First-principles data

crystal & symmetry & case & functional & remark & result & measured \\
\hline
Co4N & Pm-3m & +2.4% uniaxial strain along [111] & LDA & - & density of states within about 0.2 eV of the Fermi energy 1.395 states/eV per atom; spin polarisation near the Fermi level -74.25 %; maximum spin magnetic moment on a single atom 1.868 Bohr magnetons & Co4N (Pm-3m): ordered moment 1.75 μB (film, for Co, 17 K, polarised neutron reflectivity at 0.5 T) \\
ZrMoMn2Ru4 & R-3m & -0.75% biaxial strain in the (0001) plane & PBEsol & - & density of states within about 0.2 eV of the Fermi energy 0.731 states/eV per atom; spin polarisation near the Fermi level 56.76 %; maximum spin magnetic moment on a single atom 3.234 Bohr magnetons; E(ε) − E(0) 2.460 meV per atom; average in-plane normal stress (+ tensile, − compressive) -3.240 GPa & - \\
TiN & Fm-3m & on the lattice of InN & LDA & - & density of states within about 0.2 eV of the Fermi energy 0.619 states/eV per atom; mean Fermi velocity ⟨v$_{F}$⟩ 5.213 10⁵ m/s & - \\
MnFe$_{2}$Pt & P3m1 & - & PBE & doubtful & density of states within about 0.2 eV of the Fermi energy 1.612 states/eV per atom; mean Fermi velocity ⟨v$_{F}$⟩ 1.895 10⁵ m/s; spin polarisation near the Fermi level -8.93 %; maximum spin magnetic moment on a single atom 2.777 Bohr magnetons & - \\